[r2SCAN] BaBi2O6 in P-31m, No. 162: highest zone-center phonon frequency of the computed cell = 571.3 1/cm
[r2SCAN] Ni6Au3ZnCu2 in C2/m, No. 12 (remark: doubtful): highest zone-center phonon frequency of the computed cell = 246.3 1/cm, excess enthalpy over a mechanical mixture of P4/mmm Ni2AuZn and P4/mmm Ni2AuCu = 8.459 meV atom⁻¹
[PET-OMAD-S (machine-learned potential)] wurtzite BP: highest zone-center phonon frequency of the computed cell = 789.2 1/cm
[HSE06] Rb2ZrClI3Br2 in Cm: highest zone-center phonon frequency of the computed cell = 298.8 1/cm
[PBEsol] CsICl2 in R-3m, No. 166: highest zone-center phonon frequency of the computed cell = 264.4 1/cm
[SOGGA] CuAgZnSiTe4 in I-4, No. 82: highest zone-center phonon frequency of the computed cell = 344.2 1/cm
[r2SCAN] KNa3SiCN4 in Cm, No. 8: highest zone-center phonon frequency of the computed cell = 1986 1/cm
[PET-MAD-S 1.6 (machine-learned potential)] Cs2SeF2Br2Cl2 in Fmmm, No. 69: highest zone-center phonon frequency of the computed cell = 433.7 1/cm
[MACE-MPA-0 (machine-learned potential)] Bi2O2S in Fmmm, No. 69: highest zone-center phonon frequency of the computed cell = 493.9 1/cm
[SevenNet-0 (machine-learned potential)] YCO3F in P-62m, No. 189: highest zone-center phonon frequency of the computed cell = 1462 1/cm
[PBEsol] Cu2MnI4 in I-42m, No. 121: highest zone-center phonon frequency of the computed cell = 198.2 1/cm, largest atomic spin magnetic moment = 4.280 μ_B, hole eff. mass (directional harmonic avg.) = 0.916 mₑ
[PBEsol] B2AlInPAs3 in Cm: highest zone-center phonon frequency of the computed cell = 667.0 1/cm, excess enthalpy over a mechanical mixture of Cm B2Al2PAs3 and Cm B2In2PAs3 = 3.169 meV atom⁻¹
[r2SCAN] Na3In3Se4S2 in C2/m, No. 12: highest zone-center phonon frequency of the computed cell = 252.6 1/cm, excess enthalpy over a mechanical mixture of P-3m1 NaInSe2 and P-3m1 NaInS2 = 5.811 meV atom⁻¹
[r2SCAN] Co4CuAgAl4 in Pm, No. 6 (remark: doubtful): highest zone-center phonon frequency of the computed cell = 422.2 1/cm, excess enthalpy over a mechanical mixture of R3m Co2AgAl2 and R3m Co2CuAl2 = 6.706 meV atom⁻¹
[r2SCAN] Ga3AlAsP3 in Pmm2, No. 25: highest zone-center phonon frequency of the computed cell = 425.6 1/cm
[r2SCAN] rhombohedral FeF3 (remark: not the ground state): highest zone-center phonon frequency of the computed cell = 632.3 1/cm, largest atomic spin magnetic moment = 4.220 μ_B; vs expt.: ordered moment = 4.45 μB (rhombohedral, for Fe, neutron diffraction)
[PBE0] InAlGa2As4 in I-4, No. 82: highest zone-center phonon frequency of the computed cell = 347.9 1/cm, excess enthalpy over a mechanical mixture of I-42m InGa3As4 and I-42m InAl3As4 = 1.589 meV atom⁻¹
[PET-OMat-S (machine-learned potential)] Y3Hg2In in P4/mmm: highest zone-center phonon frequency of the computed cell = 168.8 1/cm
[MACE-MPA-0 (machine-learned potential)] Mg2ZrIn5 in C222: highest zone-center phonon frequency of the computed cell = 188.5 1/cm
[HSE06] Ga3AlP3N in Pmm2: highest zone-center phonon frequency of the computed cell = 545.9 1/cm
[PBEsol] Ca3CdO4 in Cmmm: highest zone-center phonon frequency of the computed cell = 469.2 1/cm
[PET-MAD-S 1.6 (machine-learned potential)] RbNaBr2 in P4/nmm: highest zone-center phonon frequency of the computed cell = 215.4 1/cm
[r2SCAN] Sr2Tl3GaP4 in Cm, No. 8: highest zone-center phonon frequency of the computed cell = 292.9 1/cm, excess enthalpy over a mechanical mixture of R-3m SrGa2P2 and R-3m SrTl2P2 = 10.72 meV atom⁻¹
[PBEsol] L12 ScAl3: highest zone-center phonon frequency of the computed cell = 345.3 1/cm, VRH Poisson's ratio = 0.178, v_L (polycrystal) = 7.890 km s⁻¹, transverse wave speed c_T in a polycrystalline solid = 4.939 km s⁻¹, Θ_D (elastic) = 631.0 K; vs expt.: Poisson's ratio = 0.201
[MACE-MPA-0 (machine-learned potential)] IrPtSn4 in P4/mmm, No. 123: highest zone-center phonon frequency of the computed cell = 152.6 1/cm, excess enthalpy over a mechanical mixture of Fm-3m PtSn2 and Fm-3m IrSn2 = -13.95 meV atom⁻¹
[r2SCAN] SrLaNO in R3m: highest zone-center phonon frequency of the computed cell = 469.7 1/cm
[HSE06] SrCd5O6 in C2/m, No. 12: highest zone-center phonon frequency of the computed cell = 474.4 1/cm
[r²SCAN+D3(BJ)] GeGaSbS in P3m1, No. 156: highest zone-center phonon frequency of the computed cell = 303.7 1/cm
[PET-OMAD-S+D3(BJ) (machine-learned potential)] In3GaAsP3 in Pm, No. 6: highest zone-center phonon frequency of the computed cell = 355.5 1/cm, excess enthalpy over a mechanical mixture of Pmm2 In3GaP4 and Pmm2 In3GaAs4 = 2.351 meV atom⁻¹
[HSE06] CaFeO2 in C2/m, No. 12: highest zone-center phonon frequency of the computed cell = 664.1 1/cm, largest atomic spin magnetic moment = 3.549 μ_B
[PBEsol] BaSr2W2O9 in R3m, No. 160: highest zone-center phonon frequency of the computed cell = 881.1 1/cm
[r2SCAN] RbHgBiBr3Cl3 in P1: highest zone-center phonon frequency of the computed cell = 240.0 1/cm, excess enthalpy over a mechanical mixture of P312 RbHgBiBr6 and P312 RbHgBiCl6 = -3.832 meV atom⁻¹